{"compound": "TlCrS2", "space_group": "R3m", "measured": "volume 19.80 Å³/atom (diffraction)", "method": "HSE06+D3", "average volume per atom [Å3/atom]": 20.1}
{"compound": "Ta2VFe3Sb3", "space_group": "Imm2", "method": "r2SCAN+rVV10", "magnetic moment per atom [Bohr magnetons per atom]": 0.00}